Calculated properties

[r2SCAN+U] LiNi2FeO4 (space group Imma) (remark: the magnetic order is undecided): largest local moment = 3.93 μB, magnetic polarization J = 0.81 T, energy of the lowest non-ferromagnetic order relative to the ferromagnetic state = -98 meV per magnetic atom
[GGA-PBE] Na3(BF4)I2 (space group P-421m): calculated E_g = 3.59 eV
[HSE06 hybrid DFT] CrV3AsSe3 (space group P3m1): calculated E_g = 0.96 eV
[r2SCAN meta-GGA] KCuAu3Zn (space group P-6m2): formation enthalpy = -0.21 eV per atom
[Slack's formula on r2SCAN's elastic constants] rutile GeO2: κ_L (Slack, 300 K) = 44.2 W/(m K); vs observed: GeO2 (P42/mnm): thermal conductivity = 52.9 W/(m K) (film, 1100 nm, along c, 300 K, time-domain thermoreflectance)
[GGA-PBE] Na2MgSiO4 (space group Pc): net magnetization = 0.00 Bohr magnetons per atom
[r2SCAN meta-GGA] V3Ge2Si4 (space group I4/mmm): shear modulus = 131 GPa, elastic modulus (E) = 312 GPa
[r2SCAN meta-GGA] RhPb2 (space group Cmce): formation enthalpy = -0.12 eV per atom
[GGA-PBE] GaBN2 (space group I-42d): volume = 8.4 Å³ per atom
[r2SCAN+rVV10] Ca2Ge2ICl5 (space group P3m1): formation enthalpy = -1.83 eV per atom
[G0W0@HSE06] antifluorite Rb2Te (space group Fm-3m), start: HSE06: smallest direct quasiparticle gap from G0W0 on top of HSE06 = 4.04 eV, minimum direct gap minus fundamental gap (G0W0 on HSE06) = 0.17 eV
[HSE06 hybrid DFT] K2Tl3I5 (space group C2/m): calculated E_g = 3.29 eV
[r2SCAN meta-GGA] Re2Ir3Cu (space group Amm2): volume = 14.0 Å³ per atom
[r2SCAN meta-GGA] RuOs2B2 (space group I4/mmm): net magnetization = 0.00 Bohr magnetons per atom
[r2SCAN meta-GGA] GaZrS2 (space group P63/mmc): bulk modulus = 49 GPa
[r2SCANh] MgCd2WO6 (space group R3): calculated E_g = 3.61 eV
[GGA-PBE] Heusler ScCu2In (space group Fm-3m): shear modulus = 44 GPa, elastic modulus (E) = 116 GPa
[HSE06+D3] PtO2 (space group Pbcn): net magnetization = 0.00 Bohr magnetons per atom
[DFT-LDA] LaAuGe (space group P63mc), compare: elements: volume V calculated within the local density approximation (LDA) = 22.39 Å³ per atom, E_f (LDA) = -0.909 eV per atom; vs observed: volume = 23.45 Å³/atom (diffraction)
[r2SCAN meta-GGA] AlB2-type YbSi2: crystal density = 6.95 g cm⁻³, E_hull (compound itself excluded from the hull) = 28 meV/atom, atomisation energy per atom = 4.32 eV per atom; vs observed: density = 7.54 g/cm³ (hexagonal)
[r2SCAN meta-GGA] TiCoAuZn (space group P4/nmm): volume = 14.3 Å³ per atom
[r2SCAN+rVV10] demicheleite-(I) (BiSI): formation enthalpy = -0.48 eV per atom; vs observed: formation enthalpy = -120 kJ/mol (at 298 K, by electromotive force measurements)
[r2SCAN meta-GGA] UAsTe (space group P4/nmm): formation enthalpy = -1.01 eV per atom
[r2SCAN+U] FeHAs2O7 (space group P1): crystal density = 4.04 g cm⁻³, E_hull (compound itself excluded from the hull) = 2 meV/atom
[PBE force theorem] α-Fe2O3, transition: Néel: Weiss constant θ from force-theorem J_ij = -1980 K, magnon bandwidth from the magnetic force theorem = 264 meV, force-theorem magnon velocity = 83.4 km s⁻¹; vs observed: Curie-Weiss temperature = -2940 K (hematite)
[r2SCAN meta-GGA] Rb2FeO4 (space group Pnma): largest local moment = 1.28 μB, magnetic polarization J = 0.00 T, energy of the lowest non-ferromagnetic order relative to the ferromagnetic state = -1 meV per magnetic atom
[r2SCAN meta-GGA] BaMgSbF (space group P4/nmm): net magnetization = 0.00 Bohr magnetons per atom
[r2SCAN+U] KCuCoF7 (space group P21): formation enthalpy = -2.18 eV per atom
[GGA-PBE] Zr4Os5Si3 (space group Amm2): volume = 16.3 Å³ per atom
[r2SCAN meta-GGA] ZnCo2Ti3N3 (space group P4/mmm): volume = 10.2 Å³ per atom
[HSEsol] Cs2CuBi (space group Cmcm): calculated E_g = 1.43 eV
[r2SCAN+rVV10] RbCrI3 (space group P-1): formation enthalpy = -1.01 eV per atom